Simulation summary

According to DFT-PBEsol, the (010) surface of Ga<sub>2</sub>Al<sub>3</sub>P<sub>2</sub>As<sub>3</sub> [#8] (5.9 Å slab) has a calculated bandgap of 0.27 eV. According to HSE06@PBE, a sheet of HfZrO3Te [Pmm2] (1 layer) has a calculated bandgap of 1.38 eV. According to DFT (LDA), Sn2SSe [Pmc21] has a calculated bandgap of 0.55 eV. According to DFT-PBE, a (001) film of Ta<sub>2</sub>NbSi<sub>6</sub> (~13 Å thick ({0001} of the parent hexagonal lattice), outermost Ta replaced by Mo) has a calculated bandgap of 0.00 eV. At the HSE06@PBE level, ordered CdS<sub>0.5</sub>Te<sub>0.5</sub> [#115] shows a calculated bandgap of 1.24 eV. At the DFT-PBE level, LiCu<sub>2</sub>Cd [#194] shows a calculated bandgap of 0.00 eV. According to hybrid DFT (HSE06), the (11-20) surface of ordered PbS<sub>0.5</sub>Se<sub>0.5</sub> [#166] (4.2 Å slab) has a calculated bandgap of 2.28 eV. As measured, bulk PbS0.5Se0.5 (alloy, Fm-3m) has a band gap of 0.33 eV (300 K). At the HSE06@PBE level, NaLiNb<sub>2</sub>O<sub>6</sub> [#146] shows a calculated bandgap of 5.13 eV. At the DFT-PBE level, the (110) surface of AgCuNiSn [#216] (8.7 Å slab) shows a calculated bandgap of 0.00 eV. At the WC level, the (110) surface of rock-salt titanium nitride (10.3 Å slab) shows a calculated bandgap of 0.00 eV. Experiment gives bulk TiN (rock-salt (B1), Fm-3m) a band gap of 0 eV (a metal, no gap). According to DFT (LDA), LaYTe<sub>6</sub> [#38] has a calculated bandgap of 0.00 eV. At the HSE03 level, Na3Ba3BiP2 [P-6] shows a calculated bandgap of 0.93 eV. At the hybrid DFT (HSE06) level, the (010) surface of TaVO<sub>5</sub> [#11] (3.7 Å slab) shows a calculated bandgap of 3.32 eV. According to DFT-PBE, Sc<sub>2</sub>GaAlO<sub>6</sub> [#146] has a calculated bandgap of 4.53 eV. At the DFT-PBEsol level, Hf<sub>4</sub>Sn<sub>3</sub> [#191] shows a calculated bandgap of 0.00 eV. According to DFT-PBE, RhPt [#166] has a calculated bandgap of 0.00 eV. According to DFT-PBE, the (11-20) surface of B<sub>2</sub>NP [#156] (5.8 Å slab) has a calculated bandgap of 0.87 eV. According to DFT-PBE, TaVN<sub>2</sub> [#25] has a calculated bandgap of 0.00 eV. At the HSE06@PBE level, trigonal potassium hexafluorogermanate shows a calculated bandgap of 8.46 eV. At the HSE06@PBE level, zinc-blende gallium arsenide shows a calculated bandgap of 0.87 eV. In experiments on GaAs (F-43m), the band gap is 1.4 eV (cubic, 298 K). At the DFT (r2SCAN) level, MgScB<sub>4</sub> [#71] shows a calculated bandgap of 0.00 eV. At the DFT-PBEsol level, lutetium sulfide [#167] shows a calculated bandgap of 2.28 eV. In experiments on it, the band gap is 3.18 eV (corundum). At the hybrid DFT (HSE06) level, a (111) film of CaF2 (about 9 Å thick, with Cl for the outermost F) shows a calculated bandgap of 6.91 eV. At the HSE06@PBE level, the (10-10) surface of cesium hexafluorozirconate [#164] (10.7 Å slab) shows a calculated bandgap of 8.49 eV. According to PBE+D3(BJ), beta-quartz germanium dioxide has a calculated bandgap of 3.29 eV. Experiment gives GeO2 (rutile, P42/mnm) a band gap of 4.68 eV. According to DFT (LDA), zinc-blende GaN [F-43m] has a calculated bandgap of 1.94 eV. In the lab, GaN (F-43m) shows a band gap of 3.3 eV (zincblende, extrapolated to 0 K). According to r²SCANh, the (11-20) surface of La<sub>3</sub>YO<sub>6</sub> [#156] (3.8 Å slab) has a calculated bandgap of 3.90 eV. At the hybrid DFT (HSE06) level, a sheet of antimony trisulfide [#62] (thickness of 2 layers) shows a calculated bandgap of 1.79 eV. Experiment gives bulk Sb2S3 (Pnma) a band gap of 1.62 eV. At the DFT (r2SCAN) level, Ru2PSb [Pmn21] shows a calculated bandgap of 0.00 eV. At the DFT-PBEsol level, the (11-20) surface of rhombohedral bismuth (11.4 Å slab) shows a calculated bandgap of 0.00 eV. In experiments on bulk Bi (R-3m), the smallest direct gap is 0.01 eV (semimetal, gap at L point, approximate). At the WC level, a sheet of Al2TaNbTe8 shows a calculated bandgap of 0.00 eV. According to PBE0@PBE, a sheet of α-germanium selenide [#62] (thickness of 2 layers) has a calculated bandgap of 2.18 eV. When GeSe (Pnma) is measured, the band gap is 1.26 eV (nanostructure, 4 layers, diffuse reflectance).